Calculated properties

At the PBE level, HfNiSi in F-43m shows a volume of 16.2 Å³/atom.
According to PET-OMat-S (machine-learned potential), In2AlP2Sb in No. 156 has a volume of 27.3 Å³/atom.
According to PBE, TbFe4C4 in No. 137 has a volume of 9.1 Å³/atom.
At the r²SCAN level, Al5P3As2 in No. 119 (-0.75% biaxial strain in the (110) plane) shows a volume of 21.3 Å³/atom.
In the lab, unstrained Cr2Te3 (P-31c) shows a volume of 24.27 Å³/atom (diffraction). At the SevenNet-l3i5 (machine-learned potential) level, Cr2Te3 in No. 148 (+3.6% uniaxial strain along [0001]) shows a volume of 25.8 Å³/atom.
At the PBE level, Zn2SeTe in No. 8 shows a volume of 26.3 Å³/atom.
According to PBEsol, AuSn2Sb2 in No. 41 has a volume of 25.4 Å³/atom.
At the PBE level, KMoS2 in No. 2 (-1% uniaxial strain along [100]) shows a volume of 19.9 Å³/atom.
At the PBEsol level, SrSc2SnO6 in No. 155 shows a volume of 12.7 Å³/atom.
Experimentally, CuZr2 (I4/mmm) has a volume of 19.33 Å³/atom (diffraction). At the r²SCAN level, CuZr2 in No. 139 shows a volume of 19.3 Å³/atom.
According to MACE-MPA-0 (machine-learned potential), ScLuAl2O6 in No. 164 has a volume of 11.0 Å³/atom.
At the PBEsol level, GeSi3C3Sn in No. 160 (+0.5% uniaxial strain along [1-100]) shows a volume of 13.9 Å³/atom.
At the PBEsol level, Ga2AlN3 in Immm (+0.5% uniaxial strain along [001]) shows a volume of 9.1 Å³/atom.
At the EAM (force field) level, CoCu3Al5 in No. 10 (at 4 GPa) shows a volume of 16.0 Å³/atom.
Measurements on Ti (P63/mmc) find a volume of 17.66 Å³/atom (diffraction). According to spline MEAM (force field), alpha-Ti in P63/mmc has a volume of 17.4 Å³/atom.
At the PBEsol level, Co3Ir2Si10 in No. 166 (-1.6% biaxial strain in the (010) plane) shows a volume of 13.3 Å³/atom.
At the PBE level, Al4NAs2Sb in No. 160 shows a volume of 21.6 Å³/atom.
At the r²SCAN level, AgCu4NiSn2 in No. 6 (+0.8% biaxial strain in the (010) plane) shows a volume of 14.7 Å³/atom.
At the r²SCAN level, ZrScInC in No. 187 shows a volume of 18.5 Å³/atom.
At the PET-MAD-S 1.6 (machine-learned potential) level, TaNbMoP3 in No. 156 (+1% biaxial strain in the (0001) plane) shows a volume of 15.5 Å³/atom.
According to rev-vdW-DF2, MoWTe4 in No. 187 has a volume of 25.4 Å³/atom.
According to EAM (force field), FePtNi2 in Pmm2 (-0.75% uniaxial strain along [100]) has a volume of 11.7 Å³/atom.
At the PBE level, TaNbS5 in No. 38 (at 6 GPa) shows a volume of 23.0 Å³/atom.
According to PBEsol, VW in I41/amd (-3% biaxial strain in the (001) plane) has a volume of 14.0 Å³/atom.
According to PBE, Ge3Si3N8 in No. 174 has a volume of 11.7 Å³/atom.
In the lab, ZrCo2 (Fd-3m) shows a volume of 13.89 Å³/atom (diffraction). According to r²SCAN, ZrCo2 in No. 227 has a volume of 13.3 Å³/atom.
Measurements on NiSi2 (Fm-3m) find a volume of 13.17 Å³/atom (diffraction). According to PBEsol, NiSi2 in Fm-3m has a volume of 13.0 Å³/atom.
According to PBE, CeYCo4Si4 in C2/m (-1% biaxial strain in the (001) plane) has a volume of 14.8 Å³/atom.
According to PET-OMat-S+D3(BJ) (machine-learned potential), Cd4HgSe2Te3 in No. 44 (+1% biaxial strain in the (100) plane) has a volume of 32.6 Å³/atom.
According to CHGNet 0.3.0 (machine-learned potential), YPtBi in No. 216 has a volume of 25.8 Å³/atom.
According to r²SCAN+D3(BJ), HfZrSe2Te2 in No. 164 (+3% biaxial strain in the (0001) plane) has a volume of 29.2 Å³/atom.
At the PET-OMAD-S+D3(BJ) (machine-learned potential) level, In9Ga3Se6TeS5 in No. 157 shows a volume of 25.7 Å³/atom.